GGA-PBEsol run on hexagonal CoTe (cobalt(II) telluride) [P6₃/mmc] finished: formation energy = -0.13 eV per atom; vs observed: formation enthalpy -37.6 kJ/mol (NiAs type, 298 K)
GGA-PBEsol run on BAlNAs [Pmc21] finished: formation energy = -0.47 eV per atom
r2SCAN meta-GGA run on monoclinic SnGe₂Te₃ [C2/m] (remark: doubtful: it includes the strain energy of another functional's geometry) finished: formation energy = -0.08 eV per atom
DFT-LDA run on Hf5C2N3 [I4/mmm] (remark: doubtful: it includes the strain energy of another functional's geometry) finished: formation energy = -1.91 eV per atom
DFT-LDA run on rhombohedral ordered Al₀.₅InGa₀.₅O₃ [R3] finished: formation energy = -2.37 eV per atom
rev-vdW-DF2 run on Ti2Sn2S5Se3 [Pm] finished: formation energy = -0.83 eV per atom
DFT-LDA run on trigonal AlPAs₂ [P-3m1] finished: formation energy = -0.03 eV per atom
PET-MAD-S 1.6 (machine-learned potential) run on tetragonal Hf₄NbN₅ [I4/mmm] finished: formation energy = -1.77 eV per atom
r²SCAN+D3(BJ) run on GeSiO4 [P-6m2] finished: formation energy = -2.30 eV per atom
GGA-PBE run on hexagonal ReNiP [P-62m] finished: formation energy = -0.28 eV per atom
GGA-PBE run on orthorhombic ordered PbHf₀.₈Zr₀.₂O₃ [Cmm2] finished: formation energy = -2.54 eV per atom
GGA-PBEsol run on Hf2Rh [I4/mcm] finished: formation energy = -0.58 eV per atom; vs observed: Hf2Rh (Fd-3m): formation enthalpy -201 kJ/mol (give or take 0.016)
LAK run on monoclinic ordered PbS₀.₂₅Se₀.₂₅Te₀.₅ [C2/m] (remark: doubtful: it includes the strain energy of another functional's geometry) finished: formation energy = -0.48 eV per atom
GGA-PBEsol run on LaFeSc2O6 [I-42m] (remark: not the ground state) finished: formation energy = -2.74 eV per atom
SevenNet-0 (machine-learned potential) run on monoclinic ordered ZnGe₀.₅Si₀.₅N₂ [Pc] finished: formation energy = -0.53 eV per atom
SevenNet-0 (machine-learned potential) run on monoclinic CaCH₂S₃Cl [C2/m] (remark: doubtful: it relaxed to a cell whose proportions differ from the given one's by over 8%) finished: formation energy = -0.68 eV per atom
GGA-PBE run on NaFe6Ag4 [Fddd] finished: formation energy = 0.50 eV per atom
PET-OMat-S (machine-learned potential) run on SbGaSe2Te [R3m] (remark: doubtful: it includes the strain energy of another functional's geometry) finished: formation energy = -0.23 eV per atom
GGA-PBEsol run on trigonal Cd₃STe₂ [P3m1] finished: formation energy = -0.42 eV per atom
vdW-DF run on orthorhombic GaBN₂ [Pmm2] finished: formation energy = -0.59 eV per atom
PBE+U run on TbGdPt2Si4 [Immm] finished: formation energy = -0.96 eV per atom
r2SCAN meta-GGA run on zinc-blende Si₀.₅Ge₀.₅ [F-43m] (remark: doubtful: it includes the strain energy of another functional's geometry) finished: formation energy = 0.02 eV per atom
PET-OMat-S (machine-learned potential) run on hexagonal Cs₂YAsSe [P-6m2] (remark: doubtful: it relaxed to a cell whose proportions differ from the given one's by over 8%) finished: formation energy = -0.69 eV per atom
GGA-PBE run on ZrTiPdSi3 [Amm2] (remark: doubtful: it includes the strain energy of another functional's geometry) finished: formation energy = -0.52 eV per atom
DFT-LDA run on trigonal Zn₂SnTe₃ [P3m1] finished: formation energy = -0.21 eV per atom
rev-vdW-DF2 run on trigonal InBNAs [P3m1] finished: formation energy = -0.08 eV per atom
DFT-LDA run on SrLaCuO4 [I4mm] finished: formation energy = -2.58 eV per atom
DFT-LDA run on tetragonal HfO₂ (hafnium oxide) [P4₂/nmc] finished: formation energy = -3.87 eV per atom; vs observed: HfO2 (phase not stated): formation enthalpy -271.1 kcal/mol (298 K)
TPSS run on orthorhombic ordered Sn₀.₅Ge₀.₂₅Si₀.₂₅ [Pmm2] (remark: doubtful: it includes the strain energy of another functional's geometry) finished: formation energy = 0.13 eV per atom
GGA-PBEsol run on orthorhombic ordered CdSe₀.₇₅Te₀.₂₅ [Pmm2] finished: formation energy = -0.51 eV per atom
MACE-MPA-0 (machine-learned potential) run on orthorhombic ordered Hf₀.₅Ti₀.₅GeSi [F222] finished: formation energy = -0.43 eV per atom
GGA-PBEsol run on tetragonal Ba₂NiCl₄I₂ [I4/mmm] finished: formation energy = -1.68 eV per atom